Simulation summary

## rhombohedral TaB₂ in R-3m, #166
r2SCAN results
mean atomic volume: 9.8 Å^3/atom
experimental value: TaB2 (P6/mmm): volume 8.81 Å³/atom (diffraction)

## monoclinic C₄H₄N₈O₂ in P2₁/c, #14, at 4.5 GPa
HSE06+D3(BJ) results
mean atomic volume: 8.5 Å^3/atom
experimental value: C4H4N8O2 (P21/c) at ambient pressure: volume 10.03 Å³/atom (153 K, diffraction)

## orthorhombic Ba₂MgBi₂ in Cmc2₁, #36
PBEsol results
mean atomic volume: 38.9 Å^3/atom

## CoPtGa8 in Cmmm
PET-OMat-S (machine-learned potential) results
mean atomic volume: 18.6 Å^3/atom